DFT results

strontium tantalum nickel arsenide SrTaNiAs₂ in I4̄m2
functional: MACE-MPA-0 (machine-learned potential)
GH: 23.75 GPa
isotropic Young's modulus in the Voigt–Reuss–Hill (VRH) scheme: 64.13 GPa
elastic constant C11: 112.8 GPa
elastic constant C12: 58.12 GPa
elastic constant C13: 48.18 GPa
elastic constant C33: 108.4 GPa

Nb-V-Co-Ag compound Nb₅VCoAg in Pmm2
functional: PET-OMat-S (machine-learned potential)
GH: 57.68 GPa
isotropic Young's modulus in the Voigt–Reuss–Hill (VRH) scheme: 155.3 GPa
Poisson's ratio (Voigt–Reuss–Hill average): 0.346
longitudinal wave velocity of the polycrystalline aggregate: 5.383 km/s
speed of sound (shear waves, polycrystal): 2.609 km/s
elastic-constant Debye temperature TD: 341.4 K

Co-Al compound CoAl₈ in I4/mmm
functional: EAM (force field)
remark: doubtful: the cell is unstable against strain in DFT
GH: 36.55 GPa
isotropic Young's modulus in the Voigt–Reuss–Hill (VRH) scheme: 96.30 GPa
elastic constant C11: 138.1 GPa
elastic constant C12: 54.56 GPa
elastic constant C13: 69.20 GPa
elastic constant C33: 129.0 GPa

Mn-Co-In compound Mn₂Co₃In in P3̄m1
functional: MACE-MPA-0 (machine-learned potential)
GH: 76.71 GPa
isotropic Young's modulus in the Voigt–Reuss–Hill (VRH) scheme: 197.4 GPa
elastic constant C11: 284.8 GPa
elastic constant C12: 98.59 GPa
elastic constant C13: 81.02 GPa
elastic constant C33: 297.2 GPa

strontium copper germanide SrCuGe₃ in I4mm
functional: PET-OMAD-S (machine-learned potential)
GH: 26.44 GPa
isotropic Young's modulus in the Voigt–Reuss–Hill (VRH) scheme: 70.07 GPa
elastic constant C11: 88.95 GPa
elastic constant C12: 61.97 GPa
elastic constant C13: 47.51 GPa
elastic constant C33: 109.6 GPa

La-Zn-Cu compound La₂Zn₂Cu in C2/m
functional: PET-MAD-S 1.6 (machine-learned potential)
remark: doubtful: it relaxed to a cell whose proportions differ from the given one's by over 8%
GH: 15.00 GPa
isotropic Young's modulus in the Voigt–Reuss–Hill (VRH) scheme: 40.79 GPa
Poisson's ratio (Voigt–Reuss–Hill average): 0.360
longitudinal wave velocity of the polycrystalline aggregate: 3.180 km/s
speed of sound (shear waves, polycrystal): 1.488 km/s
elastic-constant Debye temperature TD: 175.0 K

SbNO in I2₁2₁2₁
functional: PBEsol
GH: 9.97 GPa
isotropic Young's modulus in the Voigt–Reuss–Hill (VRH) scheme: 25.81 GPa
Poisson's ratio (Voigt–Reuss–Hill average): 0.294
longitudinal wave velocity of the polycrystalline aggregate: 2.849 km/s
speed of sound (shear waves, polycrystal): 1.540 km/s

beryllium mercury sulfide BeHg₃S₄ in P4̄3m
functional: PBEsol
GH: 22.89 GPa
isotropic Young's modulus in the Voigt–Reuss–Hill (VRH) scheme: 61.73 GPa
elastic constant C11: 86.23 GPa
elastic constant C12: 58.74 GPa
elastic constant C44: 32.21 GPa

Mg-Pd-In compound Mg₃Pd₄In₂ in P3̄m1
functional: MACE-MPA-0 (machine-learned potential)
GH: 27.10 GPa
isotropic Young's modulus in the Voigt–Reuss–Hill (VRH) scheme: 73.64 GPa
elastic constant C11: 155.6 GPa
elastic constant C12: 68.76 GPa
elastic constant C13: 50.17 GPa
elastic constant C33: 136.2 GPa

FePd2PtNi4 in Pmmm, on the lattice of FeCo2PtNi4
functional: PET-OMat-S (machine-learned potential)
GH: 114.2 GPa
isotropic Young's modulus in the Voigt–Reuss–Hill (VRH) scheme: 303.1 GPa
Poisson's ratio (Voigt–Reuss–Hill average): 0.328
longitudinal wave velocity of the polycrystalline aggregate: 5.967 km/s
speed of sound (shear waves, polycrystal): 3.021 km/s
elastic-constant Debye temperature TD: 445.5 K

Co-Ru compound CoRu₆ in R3̄m
functional: MACE-MPA-0 (machine-learned potential)
GH: 182.7 GPa
isotropic Young's modulus in the Voigt–Reuss–Hill (VRH) scheme: 453.0 GPa
elastic constant C11: 591.5 GPa
elastic constant C12: 177.4 GPa
elastic constant C13: 130.3 GPa
elastic constant C33: 559.6 GPa

La2Rh4FeBi3 in P-4m2
functional: MACE-MPA-0 (machine-learned potential)
remark: not the ground state
GH: 19.65 GPa
isotropic Young's modulus in the Voigt–Reuss–Hill (VRH) scheme: 55.22 GPa
elastic constant C11: 122.2 GPa
elastic constant C12: 68.86 GPa
elastic constant C13: 94.65 GPa
elastic constant C33: 120.9 GPa

Rb-Na-Bi compound Rb₂NaBi in P6₃/mmc
functional: PBEsol
GH: 7.52 GPa
isotropic Young's modulus in the Voigt–Reuss–Hill (VRH) scheme: 18.69 GPa
elastic constant C11: 24.63 GPa
elastic constant C12: 8.31 GPa
elastic constant C13: 6.15 GPa
elastic constant C33: 19.45 GPa

Ta-Ni compound TaNi₇ in P6̄m2
functional: r²SCAN
GH: 85.22 GPa
isotropic Young's modulus in the Voigt–Reuss–Hill (VRH) scheme: 227.8 GPa
elastic constant C11: 358.0 GPa
elastic constant C12: 186.7 GPa
elastic constant C13: 149.0 GPa
elastic constant C33: 408.5 GPa

IrMn8 in I4/mmm
functional: SevenNet-l3i5 (machine-learned potential)
remark: not the ground state
GH: 92.30 GPa
isotropic Young's modulus in the Voigt–Reuss–Hill (VRH) scheme: 253.5 GPa
elastic constant C11: 486.2 GPa
elastic constant C12: 196.1 GPa
elastic constant C13: 301.1 GPa
elastic constant C33: 446.5 GPa

fluorite-type tin(IV) oxide
functional: PET-OMat-S (machine-learned potential)
GH: 44.00 GPa
isotropic Young's modulus in the Voigt–Reuss–Hill (VRH) scheme: 121.8 GPa
elastic constant C11: 433.6 GPa
elastic constant C12: 45.90 GPa
elastic constant C44: 4.67 GPa
Poisson's ratio (Voigt–Reuss–Hill average): 0.384
measured: SnO2 (P42/mnm): shear modulus = 98 GPa (polycrystal, ultrasonic), Young's modulus = 263 GPa (298 K), Poisson's ratio = 0.29 (single crystal, Voigt-Reuss-Hill average of ultrasonic elastic constants)

cesium silver hafnium selenide Cs₂Ag₂HfSe₄ in C222
functional: PET-OMat-S (machine-learned potential)
GH: 10.40 GPa
isotropic Young's modulus in the Voigt–Reuss–Hill (VRH) scheme: 26.36 GPa
Poisson's ratio (Voigt–Reuss–Hill average): 0.267
longitudinal wave velocity of the polycrystalline aggregate: 2.459 km/s
speed of sound (shear waves, polycrystal): 1.386 km/s
elastic-constant Debye temperature TD: 142.8 K

Sc₄CPb₂ in I4/mmm
functional: HSE06
GH: 50.81 GPa
isotropic Young's modulus in the Voigt–Reuss–Hill (VRH) scheme: 126.0 GPa
elastic constant C11: 183.6 GPa
elastic constant C12: 32.87 GPa
elastic constant C13: 30.80 GPa
elastic constant C33: 172.4 GPa

Ga₃In₄As₆Sb in R3m
functional: SevenNet-l3i5 (machine-learned potential)
GH: 22.02 GPa
isotropic Young's modulus in the Voigt–Reuss–Hill (VRH) scheme: 57.15 GPa
elastic constant C11: 77.85 GPa
elastic constant C12: 32.10 GPa
elastic constant C13: 29.73 GPa
elastic constant C33: 85.55 GPa

barium zinc selenide Ba₃ZnSe₄ in R3̄c
functional: MACE-MPA-0 (machine-learned potential)
GH: 19.27 GPa
isotropic Young's modulus in the Voigt–Reuss–Hill (VRH) scheme: 48.94 GPa
elastic constant C11: 69.40 GPa
elastic constant C12: 24.12 GPa
elastic constant C13: 18.81 GPa
elastic constant C33: 58.89 GPa

GeCu3O4 in Pc
functional: SevenNet-0 (machine-learned potential)
GH: 15.06 GPa
isotropic Young's modulus in the Voigt–Reuss–Hill (VRH) scheme: 41.93 GPa
Poisson's ratio (Voigt–Reuss–Hill average): 0.392
longitudinal wave velocity of the polycrystalline aggregate: 3.931 km/s
speed of sound (shear waves, polycrystal): 1.657 km/s
elastic-constant Debye temperature TD: 241.1 K

Sr4Cu6AlGa in Fmm2
functional: PET-OMAD-S (machine-learned potential)
GH: 22.79 GPa
isotropic Young's modulus in the Voigt–Reuss–Hill (VRH) scheme: 59.04 GPa
Poisson's ratio (Voigt–Reuss–Hill average): 0.295
longitudinal wave velocity of the polycrystalline aggregate: 3.914 km/s
speed of sound (shear waves, polycrystal): 2.109 km/s
elastic-constant Debye temperature TD: 248.8 K

AgNa4Cl5 in Immm, on the lattice of KNa4Cl5
functional: r²SCAN
GH: 11.07 GPa
isotropic Young's modulus in the Voigt–Reuss–Hill (VRH) scheme: 27.83 GPa
Poisson's ratio (Voigt–Reuss–Hill average): 0.258
longitudinal wave velocity of the polycrystalline aggregate: 3.603 km/s
speed of sound (shear waves, polycrystal): 2.059 km/s

Sc5Sb4Te in I4/m
functional: PET-OMat-S (machine-learned potential)
GH: 33.40 GPa
isotropic Young's modulus in the Voigt–Reuss–Hill (VRH) scheme: 85.50 GPa
elastic constant C11: 132.8 GPa
elastic constant C12: 37.63 GPa
elastic constant C13: 22.76 GPa
elastic constant C33: 150.2 GPa